## ThCr<sub>2</sub>B<sub>6</sub> (Immm), uniaxial [001] strain of -3%
r2SCAN meta-GGA results
electronic density of states near the Fermi level (within about 0.2 eV): 0.320 states/eV per atom
E<sub>strain</sub>: 14.57 meV atom⁻¹
uniaxial stress (+ tensile, − compressive): -16.72 GPa

## ZrTaCN (P4/mmm)
TPSS results
electronic density of states near the Fermi level (within about 0.2 eV): 0.328 states/eV per atom
average Fermi velocity: 8.749 10⁵ m/s

## AlNb3 (R-3m), on the lattice of AlMo3
DFT (PBEsol) results
electronic density of states near the Fermi level (within about 0.2 eV): 0.739 states/eV per atom
average Fermi velocity: 4.895 10⁵ m/s

## VNbO<sub>4</sub> (Cmmm), uniaxial [100] strain of -4.5%
DFT (PBEsol) results
electronic density of states near the Fermi level (within about 0.2 eV): 0.666 states/eV per atom
spin polarisation in the vicinity of the Fermi level: 86.01 %
max. atomic spin moment m<sub>s</sub>: 1.588 Bohr magnetons
E<sub>strain</sub>: 28.97 meV atom⁻¹
uniaxial stress (+ tensile, − compressive): -17.53 GPa

## FeNiB2 (Imma), +4.5% biaxial strain in the (001) plane, other dimensions held
DFT (PBEsol) results
electronic density of states near the Fermi level (within about 0.2 eV): 0.473 states/eV per atom
spin polarisation in the vicinity of the Fermi level: -51.21 %
max. atomic spin moment m<sub>s</sub>: 0.947 Bohr magnetons
E<sub>strain</sub>: 57.75 meV atom⁻¹
mean in-plane normal stress in the tension-positive convention: 23.88 GPa

## Nb3Mo3PtAl (Pmm2), -2.25% biaxial strain in the (100) plane
DFT (PBE) results
electronic density of states near the Fermi level (within about 0.2 eV): 1.108 states/eV per atom

## LaRu<sub>2</sub>As<sub>2</sub> (I4/mmm), using the LaRu<sub>2</sub>Si<sub>2</sub> cell parameters
WC+SOC results
electronic density of states near the Fermi level (within about 0.2 eV): 0.478 states/eV per atom

## Ta3Nb3Ge2 (R32)
DFT (PBE) results
electronic density of states near the Fermi level (within about 0.2 eV): 1.246 states/eV per atom

## Mo<sub>6</sub>SnAs (Pm-3)
DFT-LDA results
electronic density of states near the Fermi level (within about 0.2 eV): 0.606 states/eV per atom

## PbSiCSn (Pmm2), using the GeSiCSn cell parameters
r2SCAN meta-GGA results
electronic density of states near the Fermi level (within about 0.2 eV): 0.230 states/eV per atom
average Fermi velocity: 9.269 10⁵ m/s

## Ni (Fm-3m), uniaxial [110] strain of -1.5%
r2SCAN meta-GGA results
electronic density of states near the Fermi level (within about 0.2 eV): 1.270 states/eV per atom
average Fermi velocity: 3.462 10⁵ m/s
spin polarisation in the vicinity of the Fermi level: -77.35 %
max. atomic spin moment m<sub>s</sub>: 0.715 Bohr magnetons
lab value: unstrained Ni (Fm-3m): ordered moment = 0.6 μB (for Ni, reduced to saturation at 0 K)

## antiperovskite La<sub>3</sub>InN, -3% (001) biaxial strain, out-of-plane dimension fixed
r2SCAN meta-GGA results
electronic density of states near the Fermi level (within about 0.2 eV): 0.441 states/eV per atom
E<sub>strain</sub>: 28.54 meV atom⁻¹
mean in-plane normal stress in the tension-positive convention: -5.959 GPa

## LiCaAlP<sub>2</sub> (Pmmm)
DFT (PBE) results
electronic density of states near the Fermi level (within about 0.2 eV): 0.513 states/eV per atom

## Pt<sub>3</sub>Cd<sub>3</sub>Ga<sub>2</sub> (Pmm2), uniaxial [001] strain of -0.8%
rev-vdW-DF2 results
electronic density of states near the Fermi level (within about 0.2 eV): 0.340 states/eV per atom

## Pb<sub>2</sub>In (I4/mmm), using the Hg<sub>2</sub>In cell parameters
DFT (PBE) results
electronic density of states near the Fermi level (within about 0.2 eV): 0.489 states/eV per atom
average Fermi velocity: 13.06 10⁵ m/s

## TaNbAsP (Imm2), -3.6% (010) biaxial strain, out-of-plane dimension fixed
r2SCAN meta-GGA results
electronic density of states near the Fermi level (within about 0.2 eV): 0.142 states/eV per atom
E<sub>strain</sub>: 61.83 meV atom⁻¹
mean in-plane normal stress in the tension-positive convention: -17.69 GPa

## TaCd<sub>3</sub> (Pm-3m), -0.5% equibiaxial strain in (001)
DFT (PBEsol) results
electronic density of states near the Fermi level (within about 0.2 eV): 0.349 states/eV per atom
average Fermi velocity: 5.493 10⁵ m/s
E<sub>strain</sub>: 0.589 meV atom⁻¹
mean in-plane normal stress in the tension-positive convention: -0.897 GPa

## Ag2NiSn (Pm), +1.5% biaxial strain in the (001) plane
DFT-LDA results
electronic density of states near the Fermi level (within about 0.2 eV): 0.424 states/eV per atom

## KInOSe (Pmm2), uniaxial [100] strain of +1.2%
DFT-LDA results
electronic density of states near the Fermi level (within about 0.2 eV): 0.171 states/eV per atom
average Fermi velocity: 3.265 10⁵ m/s
E<sub>strain</sub>: 0.882 meV atom⁻¹
uniaxial stress (+ tensile, − compressive): 0.946 GPa

## GaP (P6<sub>3</sub>/mmc), 1.5 GPa
DFT-LDA results
electronic density of states near the Fermi level (within about 0.2 eV): 0.168 states/eV per atom
average Fermi velocity: 2.916 10⁵ m/s

## Hf<sub>2</sub>Ti<sub>2</sub>CN<sub>3</sub> (Pmm2)
DFT-LDA results
electronic density of states near the Fermi level (within about 0.2 eV): 0.372 states/eV per atom

## Zr<sub>3</sub>Nb<sub>2</sub>C<sub>5</sub> (I4/mmm), 20 GPa
DFT (PBE) results
electronic density of states near the Fermi level (within about 0.2 eV): 0.285 states/eV per atom

## Ba (Im-3m)
DFT (PBE) results
electronic density of states near the Fermi level (within about 0.2 eV): 1.257 states/eV per atom
average Fermi velocity: 3.711 10⁵ m/s
G<sub>VRH</sub>: 5.36 GPa
Young's modulus (Voigt–Reuss–Hill average): 13.29 GPa
elastic constant C<sub>11</sub>: 11.18 GPa
elastic constant C<sub>12</sub>: 7.20 GPa
lab value: shear modulus = 4.8 GPa (bcc (A2), 298 K), Young's modulus = 12.4 GPa (BCC, 298 K), C11 = 12.6 GPa (single crystal), C12 = 8 GPa (single crystal)

## ZrCoN2 (R-3m)
DFT (PBE) results
remark: not the ground state
electronic density of states near the Fermi level (within about 0.2 eV): 0.600 states/eV per atom
average Fermi velocity: 2.787 10⁵ m/s
spin polarisation in the vicinity of the Fermi level: 92.08 %
max. atomic spin moment m<sub>s</sub>: 0.862 Bohr magnetons

## TaWN (P3m1)
PW91 results
electronic density of states near the Fermi level (within about 0.2 eV): 0.606 states/eV per atom
average Fermi velocity: 6.010 10⁵ m/s

## Li<sub>4</sub>InGe (P-6m2)
BLYP results
electronic density of states near the Fermi level (within about 0.2 eV): 0.323 states/eV per atom

## CsBaSb4 (Pm), +0.5% biaxial strain in the (100) plane
DFT (PBE) results
electronic density of states near the Fermi level (within about 0.2 eV): 0.306 states/eV per atom
E<sub>strain</sub>: 0.227 meV atom⁻¹
mean in-plane normal stress in the tension-positive convention: 0.165 GPa

## Ta<sub>2</sub>NbMoC<sub>4</sub> (C2/m)
revPBE results
electronic density of states near the Fermi level (within about 0.2 eV): 0.314 states/eV per atom

## PdCo (P-3m1)
DFT (PBE) results
electronic density of states near the Fermi level (within about 0.2 eV): 0.865 states/eV per atom
average Fermi velocity: 3.709 10⁵ m/s
spin polarisation in the vicinity of the Fermi level: -59.35 %
max. atomic spin moment m<sub>s</sub>: 1.857 Bohr magnetons
isotropically averaged Drude plasma energy: 6.016 eV
intraband plasma energy for polarisation parallel to the basal plane: 6.439 eV
lab value: PdCo (phase not stated): ordered moment = 2 μB (for Co, neutron diffraction)

## Co<sub>4</sub>GaGe<sub>3</sub> (R3)
optB88-vdW results
electronic density of states near the Fermi level (within about 0.2 eV): 0.717 states/eV per atom
spin polarisation in the vicinity of the Fermi level: -49.74 %
max. atomic spin moment m<sub>s</sub>: 0.272 Bohr magnetons

## Sc<sub>2</sub>Al (P6<sub>3</sub>/mmc)
LDA (VWN) results
electronic density of states near the Fermi level (within about 0.2 eV): 1.373 states/eV per atom

## PbGeSe3 (R3m)
DFT (PBE) results
electronic density of states near the Fermi level (within about 0.2 eV): 0.446 states/eV per atom